Calculated properties

Ba2LuFeO6 [#225] by SevenNet-0 (machine-learned potential) (remark: not the ground state; without LO-TO splitting) -> highest-frequency Γ mode without LO–TO splitting 525 cm⁻¹
Ba2PdAuP2 [P-6m2] by DFT-HSE06 (remark: without LO-TO splitting) -> highest-frequency Γ mode without LO–TO splitting 240 cm⁻¹
LiSrBa [I4mm] by PET-MAD-S 1.6 (machine-learned potential) (remark: without LO-TO splitting) -> highest-frequency Γ mode without LO–TO splitting 226 cm⁻¹
ZnCo [Pm-3m] by MACE-MPA-0 (machine-learned potential) (remark: without LO-TO splitting) -> highest-frequency Γ mode without LO–TO splitting 233 cm⁻¹
Cd$_2$CsBO$_3$BrCl [R3] by MACE-MPA-0 (machine-learned potential) (remark: without LO-TO splitting) -> highest-frequency Γ mode without LO–TO splitting 1175 cm⁻¹
CuAu$_2$Hf [P4/mmm] by DFT-r2SCAN (remark: without LO-TO splitting) -> highest-frequency Γ mode without LO–TO splitting 160 cm⁻¹
Hg$_2$CuBS$_4$ [I-4], ε_[100] = +1.5%, uniaxial by PET-OMat-S (machine-learned potential) (remark: without LO-TO splitting) -> highest-frequency Γ mode without LO–TO splitting 582 cm⁻¹
BeTe [F-43m], -0.75% uniaxial strain along [110] by PET-OMat-S (machine-learned potential) (remark: without LO-TO splitting) -> highest-frequency Γ mode without LO–TO splitting 464 cm⁻¹; vs measured: BeTe (F-43m): highest zone-centre phonon 461 cm⁻¹ (film, Raman scattering)
ordered MgS$_{0.5}$Se$_{0.5}$ [I4$_1$/amd], at 2 gigapascals by SevenNet-l3i5 (machine-learned potential) (remark: without LO-TO splitting) -> highest-frequency Γ mode without LO–TO splitting 271 cm⁻¹
ordered CaSnAs$_{0.5}$P$_{0.5}$ [P4mm] by PET-MAD-S 1.6 (machine-learned potential) (remark: without LO-TO splitting) -> highest-frequency Γ mode without LO–TO splitting 340 cm⁻¹
RuV$_5$Ge$_2$ [P-4m2] by PET-OMAD-S (machine-learned potential) (remark: without LO-TO splitting) -> highest-frequency Γ mode without LO–TO splitting 289 cm⁻¹
RuSbAs [Pmn2$_1$] by PET-OMat-S (machine-learned potential) (remark: without LO-TO splitting) -> highest-frequency Γ mode without LO–TO splitting 261 cm⁻¹
α-PbO2-type GeO2 [Pbcn], +1.5% biaxial strain in the (001) plane, other dimensions held by DFT-r2SCAN (remark: without LO-TO splitting) -> highest-frequency Γ mode without LO–TO splitting 781 cm⁻¹; vs measured: unstrained GeO2 (rutile-type, P42/mnm): highest zone-centre phonon 873 cm⁻¹ (300 K, micro-Raman spectroscopy)
Li$_2$GeSe$_3$ [Cc] by DFT-r2SCAN (remark: without LO-TO splitting) -> highest-frequency Γ mode without LO–TO splitting 379 cm⁻¹
Pd5ZnAs [P4/mmm], on the lattice of Pd5ZnP by DFT-HSE06 (remark: without LO-TO splitting) -> highest-frequency Γ mode without LO–TO splitting 267 cm⁻¹
Be$_4$SO$_3$ [Amm2] by r2SCAN+D3(BJ) (remark: without LO-TO splitting) -> highest-frequency Γ mode without LO–TO splitting 924 cm⁻¹
Zn$_5$Pb$_2$S$_5$Te$_2$ [R3m], in the unit cell of Cd$_2$Zn$_5$S$_5$Te$_2$ by DFT-r2SCAN (remark: without LO-TO splitting) -> highest-frequency Γ mode without LO–TO splitting 375 cm⁻¹
Au$_2$LaCaAs$_2$ [P-3m1] by DFT-PBEsol (remark: without LO-TO splitting) -> highest-frequency Γ mode without LO–TO splitting 189 cm⁻¹
CrNb$_6$ [C2/m], ε_[100] = -1%, uniaxial by SevenNet-l3i5 (machine-learned potential) (remark: without LO-TO splitting) -> highest-frequency Γ mode without LO–TO splitting 223 cm⁻¹
TlInS [Cmcm] by DFT-r2SCAN (remark: without LO-TO splitting) -> highest-frequency Γ mode without LO–TO splitting 222 cm⁻¹
α-anhydrous magnesium chloride, shear strain of +5.4% between the [1-100] and [11-20] directions by rVV10 (remark: without LO-TO splitting) -> highest-frequency Γ mode without LO–TO splitting 338 cm⁻¹
ZrSe$_2$I$_2$ [C2/m] by rVV10 (remark: without LO-TO splitting) -> highest-frequency Γ mode without LO–TO splitting 292 cm⁻¹
ZnPbO$_2$ [Pnma], at 8 gigapascals by DFT-HSE06 (remark: without LO-TO splitting) -> highest-frequency Γ mode without LO–TO splitting 587 cm⁻¹
ordered ZrS$_{1.5}$Se$_{0.5}$ [Pm] by r2SCAN+rVV10 (remark: without LO-TO splitting) -> highest-frequency Γ mode without LO–TO splitting 323 cm⁻¹